Calculated properties

When In2Se2S [Cm, no. 8] is calculated with rVV10, the formation energy is -0.5 eV atom⁻¹.
When Cu5Au [P-62m, no. 189] is calculated with HSE06 hybrid DFT (remark: doubtful: it includes the strain energy of another functional's geometry), the formation energy is 0.0 eV atom⁻¹.
We ran DFT (PBEsol) on Ga2Hf4CN [P-3m1, no. 164] (remark: doubtful: the average over energy may be far from the value at the Fermi level itself, and can even change the other way) and found that its near-Fermi-level density of states (DOS, window half-width ≈ 0.2 eV) is 0.332 states/eV per atom.
When BiNiY [P63/mmc, no. 194] is calculated with DFT-LDA, the formation energy is -0.6 eV atom⁻¹.
When CaNb2O6 [C2/m] (-1% biaxial strain in the (001) plane) is calculated with HSEsol, the computed smallest direct gap is 5.365 eV, the strain energy per atom is 1.978 meV atom⁻¹ and the average in-plane stress (tensile positive) is -2.369 GPa.
Experiment gives WO3 (triclinic, P-1) a density of 7.16 g/cm³. When tungstia [P21/c, no. 14] is calculated with r2SCAN meta-GGA, the a-axis length is 5.284 Å, the cell parameter along the b axis is 5.192 Å, the lattice parameter c is 7.742 Å, the D_calc is 7.252 g/cm³, the ∠(a, c) of the conventional cell is 91.39 degrees and the longest O bond length in the first coordination shell is 1.997 Å.
When MoZn3O6 [R3, no. 146] is calculated with HSE06 hybrid DFT, the computed smallest direct gap is 3.232 eV.
When Ta2BaK2O7 [I4/mmm, no. 139] (at 8 GPa) is calculated with MACE-MPA-0 (machine-learned potential) (remark: without LO-TO splitting), the maximum zone-center phonon frequency (no LO-TO splitting) is 837 1/cm.
When NiPd2Ta [P4/mmm, no. 123] (-3.6% biaxial strain in the (001) plane) is calculated with PET-OMat-S (machine-learned potential), the average volume per atom is 14 Å³ per atom.
When RhIrRuTa [Pmmm, no. 47] is calculated with SCAN+rVV10, the near-Fermi-level density of states (DOS, window half-width ≈ 0.2 eV) is 0.644 states/eV per atom and the ⟨vF⟩ is 5.161 10⁵ m/s.
When HfRhP [P-62m] is calculated with vdW-DF3-opt1, the near-Fermi-level density of states (DOS, window half-width ≈ 0.2 eV) is 0.405 states/eV per atom.
In experiments on unstrained MoO3 (orthorhombic, Pnma), the band gap is 3.03 eV (powder, UV-vis diffuse reflectance). When molybdic anhydride-II (+1.5% uniaxial strain along [001]) is calculated with mBJ, the computed band gap Eg is 2.6 eV.